Computed values

Formula & Symmetry & Case & Theory & Remark & Result & measured \\
\hline
trigonal Ga₂Al₄N₅P & P3m1 & - & r²SCAN & - & lattice parameter a 3.233 Å; unit cell dimension c 15.97 Å; density 4.003 g/cm³; average nearest-neighbor distance 1.935 Å; minimum distance from N to its nearest neighbors 1.887 Å; maximum distance from N to its first-shell neighbors 1.970 Å & - \\
6H-SiC & P6₃mc & under biaxial strain of +0.5% in the (101̄0) plane & Tersoff (force field) & - & mean atomic volume 10.2 Å³ per atom & unstrained SiC (6-layer polytype, P63mc): volume = 10.36 Å³/atom (diffraction) \\
tetragonal Ca₄Zn & I4/m & - & HSE & without LO-TO splitting & highest Γ-point phonon frequency 176 1/cm & - \\
Hf3InN & Pm-3m & - & r²SCAN & - & mean atomic volume 17.7 Å³ per atom & - \\
rhombohedral ZnPS₃ & R3̄ & - & LDA & - & mean atomic volume 18.5 Å³ per atom & - \\
monoclinic Cd₅ZnSe₂S₂Te₂ & Cm & - & HSE & - & ΔE_f -0.71 eV atom⁻¹ & - \\
NiCu3Ga2 & P-3m1 & - & HSE & - & density of states N(E) averaged over approximately E_F ± 0.2 eV 0.375 states/eV per atom & - \\
Si3CGe2 & I-4m2 & -2.4% uniaxial strain along [110] & r²SCAN & - & avg. transverse strain ε_T 0.645 % & - \\
Ga4PAs2Sb & Pmm2 & - & GGA-PBEsol & - & shear modulus (VRH average) 41.60 GPa; Young's modulus E in the Hill approximation 103.5 GPa; Poisson's ratio from the Hill-averaged bulk and shear moduli 0.244; empirically estimated Vickers hardness 6.281 GPa; v_L (polycrystal) 4.869 km/s & - \\
trigonal Ta₂Mo & P3̄m1 & - & HSE & - & wavenumber of the lowest-lying optical phonon at the Brillouin zone centre (negative if imaginary) 113.0 1/cm & - \\
tetragonal BCl & P4₂/nmc & P = 1 GPa & PET-OMat-S+D3(BJ) (machine-learned potential) & - & wavenumber of the lowest-lying optical phonon at the Brillouin zone centre (negative if imaginary) 60.55 1/cm & - \\
ZnSiO₃ ilmenite & - & uniaxially strained by -0.75% along [11̄00] & MACE-MPA-0 (machine-learned potential) & - & wavenumber of the lowest-lying optical phonon at the Brillouin zone centre (negative if imaginary) 128.1 1/cm & - \\
trigonal B₃P₂Sb & P3m1 & under biaxial strain of +0.5% in the (0001) plane & r²SCAN & - & wavenumber of the lowest-lying optical phonon at the Brillouin zone centre (negative if imaginary) 129.5 1/cm; orientation-averaged phonon thermal conductivity at 300 K 132.0 W/m-K; lattice contribution to the thermal conductivity normal to the c axis at 300 K 160.8 W/m-K; c-axis lattice thermal conductivity at 300 K 74.59 W/m-K; directionally averaged lattice thermal conductivity at 300 K without isotope scattering 151.6 W/m-K & - \\
orthorhombic IrSi₂ & Pnnm & - & optB88-vdW & - & mean atomic volume 15.9 Å³ per atom & - \\
rhombohedral CdZn₄S₄Se & R3m & - & GGA-PBEsol & doubtful & average high-frequency dielectric constant 6.561; orientation-averaged phonon thermal conductivity at 300 K 5.739 W/m-K; lattice contribution to the thermal conductivity normal to the c axis at 300 K 7.030 W/m-K; c-axis lattice thermal conductivity at 300 K 3.158 W/m-K; directionally averaged lattice thermal conductivity at 300 K without isotope scattering 5.966 W/m-K; orientationally averaged refractive index in the long-wavelength limit 2.562 & - \\
Zr2RuIn & P4/mmm & at 8 GPa & PBEsol+DMFT & - & largest persistent d-electron local moment in the paramagnet 0.067 μ_B; largest instantaneous d-shell magnetic moment 1.486 μ_B; mass enhancement m*/m 1.028 & - \\